Calculations on a two-dimensional structure of Sn2SeTe with vdW-DF3-opt2 yield a computed direct band gap of 0.928 eV. Calculations on monoclinic Ga2Si2O7 in C2/m with LDA yield a computed direct band gap of 3.715 eV. Calculations on wolframite-type magnesium wolframate (-1.5% uniaxial strain along [010]) with RS-DDH yield a computed direct band gap of 5.631 eV. When unstrained MgWO4 (wolframite, P2/c) is measured, the band gap is 4.06 eV (direct, optical absorption). With HSE, we obtain for InGaV2O8 in P-1 a computed direct band gap of 3.341 eV. Calculations on Ge3Si3N8 in R3 with evGW@r²SCAN yield a computed direct band gap of 5.696 eV. With GLLB-SC, we obtain for Y2Si2O7 in P21/m a computed direct band gap of 9.254 eV. Calculations on monoclinic C29H23OP in Cc with HSE06+D3(BJ) yield a computed direct band gap of 4.468 eV. With DD-RSH-CAM, we obtain for triclinic C4H6Cl10Si4 in P-1 a computed direct band gap of 8.684 eV. With DD-r²SCANH, we obtain for tetragonal antimony sesquioxide (Sb2O3) in P-42_1c a computed direct band gap of 3.946 eV. Experiment gives Sb2O3 (orthorhombic, Pccn) an optical gap of 3.3 eV. With LDA, we obtain for orthorhombic aluminum niobium oxide Al3NbO7 in Pnma a computed direct band gap of 2.547 eV. With r²SCANh, we obtain for Hg2ZnSeTe2 in P3m1 (at 4 GPa) a computed direct band gap of 0.268 eV. Calculations on Na2HgSnSe4 in I-42m with HSE yield a computed direct band gap of 2.305 eV. Calculations on Ac2HfN2S2 in I4/mmm (+3% uniaxial strain along [001], other dimensions held) with DD-r²SCANH yield a computed direct band gap of 2.204 eV. With B3LYP, we obtain for tetragonal Al4CN2O in I-42m a computed direct band gap of 4.233 eV. Calculations on orthorhombic calcium magnesium titanium oxide CaMgTi2O6 in Pmn2_1 with B1WC yield a computed direct band gap of 3.887 eV. With evGW@r²SCAN, we obtain for triclinic SnTeS4 in P-1 (+1% biaxial strain in the (100) plane, other dimensions held) a computed direct band gap of 1.814 eV. With HSE, we obtain for triclinic Ge3PO4F3 in P1 a computed direct band gap of 5.722 eV. With LDA, we obtain for Cd3Zn2Se5 in I-4m2 a computed direct band gap of 0.774 eV. In the lab, Cd0.6Zn0.4Se (alloy, hexagonal wurtzite, P63mc) shows a band gap of 2.2 eV (film, 300 K, optical transmission). With TASK, we obtain for trigonal Zn8S5Se2Te in P3m1 (+1.5% biaxial strain in the (0001) plane) a computed direct band gap of 1.683 eV. Calculations on gamma-gallium monoselenide (at 3 GPa) with HSE06+D3 yield a computed direct band gap of 1.844 eV. Measurements on GaSe (R3m) at ambient pressure find a band gap of 2.01 eV (295 K, photoluminescence peak). With GW (G0W0@PBE), we obtain for trigonal gallium aluminum phosphide GaAl2P3 in P3m1 a computed direct band gap of 2.920 eV. Calculations on rhombohedral CdZnSeTe in R3m with evGW@r²SCAN yield a computed direct band gap of 1.056 eV. With v2-sregTM, we obtain for hexagonal mercury phosphide HgP2 in P6_3/mmc (+2% biaxial strain in the (0001) plane) a computed direct band gap of 0.546 eV. With r²SCAN, we obtain for tetragonal Zn5OTe4 in I-4 a computed direct band gap of 1.052 eV.